First-principles data

[PBE] BiI3 (P6_3/m, #176): magnetic moment = 0.0 μB/atom
[r2SCAN] Ag2CrO2 (P-3m1): largest atomic moment = 2.31 μB, magnetisation = 0.50 T, size of the spin polarisation at Fermi level = 84 %, lead of parallel spins over the best other order = 12 meV per magnetic atom
[r2SCAN] TeO2 (P4_12_12, #92): density = 5.04 g/cm³, energy above competing phases = 82 meV/atom, cohesive energy = 3.62 eV/atom [measured: TeO2 (paratellurite, P41212): density = 6 g/cm³ (293 K)]
[HSE06] rosiaite-type PbSb2O6: volume = 15 Å³/atom [measured: volume = 14.54 Å³/atom (diffraction)]
[PBEsol+DMFT at 600 K] LiMn2Ti3O8 (R-3m), double counting: following, kelvin: 600: magnetic ions' share of the states at the poorer edge of the gap by DMFT, taken as 0 if there is no gap or a wide band sets it = 0.0 %, mean lasting moment of the Mn atoms by DMFT = 4.8 μB
[r2SCAN] Ba12Ni2Sn5 (P-6, #174): density = 5.04 g/cm³, energy above competing phases = 73 meV/atom, cohesive energy = 3.17 eV/atom, states at Fermi level = 0.20 per eV per atom
[r2SCAN] Ba2MnTiO6 (R-3m, #166): density = 6.06 g/cm³, cohesive energy = 5.90 eV/atom
[r²SCAN+rVV10] GeSi3As (P-3m1, #164): formation energy = 0.0 eV/atom
[r²SCAN+U] LiNiVO4 (Imma, #74): density = 4.36 g/cm³ [measured: LiNiVO4 (spinel, Fd-3m): density = 4.328 g/cm³ (X-ray density)]
[r2SCAN] TiW3O8 (P1, #1): shear modulus = 116 GPa, Young's modulus = 305 GPa
[PET-OMat corrected by r²SCAN] zircon-type SmVO4, temperature: 1200: difference between the largest and the smallest expansion along the cell's axes, from 300 K to 1200 K, in dynamics under a potential corrected by DFT = 7.2 10⁻⁶/K, size of the mean linear thermal expansion from 300 to 1200 K = 6.0 10⁻⁶/K
[r²SCAN+rVV10] CsMoCl4 (P4/mbm, #127): density = 3.51 g/cm³, cohesive energy = 3.61 eV/atom
[r²SCAN+U+rVV10] CuFeCl4 (P-42c, #112): formation energy = -0.9 eV/atom
[r²SCAN+U+rVV10] FeBr2 (Pnnm): density = 4.79 g/cm³ [measured: FeBr2 (C6, P-3m1): density = 4.636 g/cm³]
[r2SCAN] MgAl2ZrN4 (I-4, #82): density = 3.85 g/cm³, energy above competing phases = 163 meV/atom, cohesive energy = 5.67 eV/atom
[r²SCAN+U] Fe2O3 (Cm, #8): largest atomic moment = 3.97 μB [measured: Fe2O3 (α, corundum, R-3c): ordered moment = 5 μB (for Fe)]